First-principles data

NbMoMgC in P-3m1 by HSEsol => theoretical energy band gap 0.0 eV
copper indium diselenide (CuInSe2) in C2/m by PBEsol => bulk modulus 70 GPa [experiment: CuInSe2 (I-42d): bulk modulus = 72 GPa (X-ray diffraction in a diamond anvil cell)]
C18H16S2 in P2_1/c, at 3 GPa by r²SCAN+D3(BJ) (remark: doubtful: two programs disagree under rVV10) => reciprocal of the direction-averaged inverse hole effective mass 2.783 mₑ
Ba2PbUO6 in Fm-3m by r²SCAN => heat of formation -2.8 eV atom⁻¹
SnTe in Pnma by r²SCAN => median of the optical transition energies 2.481 eV, relative energy E_rel vs. the NiAs-type polymorph -54.46 meV per atom
Re3Se2Te4 in P-6m2 by r²SCAN+rVV10 => net magnetization 0.3 μ_B/atom
AuCd2AlTe4 in I-42m by r²SCAN => second-order elastic constant C33 61.49 GPa, second-order elastic constant C44 22.83 GPa, Hill-averaged Poisson ratio 0.340, longitudinal sound velocity v_l (polycrystalline) 3.377 km s⁻¹, v_t (polycrystal) 1.662 km s⁻¹, Debye characteristic temperature from elastic data 174.3 K
Sc2GaF9 in P-3m1 by r²SCAN => theoretical energy band gap 7.2 eV